First-principles data

- Al4AsSb3 [P3m1], -1.5% uniaxial strain along [0001]: r²SCAN average transverse strain 0.296 %
- hexagonal CrS [P6₃/mmc]: MACE-MPA-0 (machine-learned potential) (remark: not the ground state) atomic volume 14.3 Å3/atom [lab value: volume = 14.81 Å³/atom (diffraction)]
- trigonal In₃NAsSb [P3m1], ε = +1% along [1-100], all other strain components zero: optB86b-vdW theoretical E_gap 0.00 eV
- orthorhombic Cu₂HgSnS₂Te₂ [Fmm2]: GGA-PBEsol theoretical E_gap 0.00 eV
- rhombohedral ZnHOF [R3m], relaxed from the Cm phase: SevenNet-0 (machine-learned potential) relative energy E_rel (reference: R3m structure) 0.00 meV atom⁻¹
- Ti3Co2Ag3 [P-62m]: r²SCAN (remark: without LO-TO splitting) top zone-centre optical mode 260 1/cm
- Sc2MnOs2Sn [P-3m1]: LDA density of states within about 0.2 eV of the Fermi energy 0.687 states/eV per atom, spin polarization around the Fermi energy -58.63 %, max. atomic spin moment ms 2.904 Bohr magnetons
- monoclinic NaTl₄Br₃I₂ [C2/m]: GGA-PBEsol conduction-band effective mass 0.48 m_0
- rock-salt ScSe: optB88-vdW (remark: without LO-TO splitting) top zone-centre optical mode 233 1/cm
- Ge3C [R3m]: GGA-PBEsol (remark: without LO-TO splitting) top zone-centre optical mode 619 1/cm
- LaPt4Al3 [R-3m], +1.5% biaxial strain in the (11-20) plane: GGA-PBEsol atomic volume 17.7 Å3/atom
- tetragonal PoGa₂S₄ [I4/m], (001) biaxial strain, ε∥ = +3.6%, ε⊥ = 0: RS-DDH theoretical E_gap 2.77 eV
- ThCr2Si2-type GdIr₂Si₂, +2% biaxial strain parallel to (001): HSEsol density of states within about 0.4 eV of the Fermi energy 0.246 states/eV per atom, max. atomic spin moment ms 7.134 Bohr magnetons, elastic strain energy 17.23 meV atom⁻¹, mean in-plane normal stress in the tension-positive convention 8.236 GPa
- rhombohedral BiAlF₆ [R-3], 8 GPa: DD-r2SCANH+SOC theoretical E_gap 8.28 eV
- half-Heusler ZrIrSb: LDA atomic volume 20.2 Å3/atom
- rhombohedral TiSe₂ [R-3m]: r2SCAN+rVV10 cell parameter a 3.538 angstrom, unit-cell parameter c 18.85 angstrom, density ρ 5.017 g cm⁻³, avg. NN distance rNN 2.550 angstrom [lab value: TiSe2 (hexagonal, P-3m1): density = 5.26 g/cm³]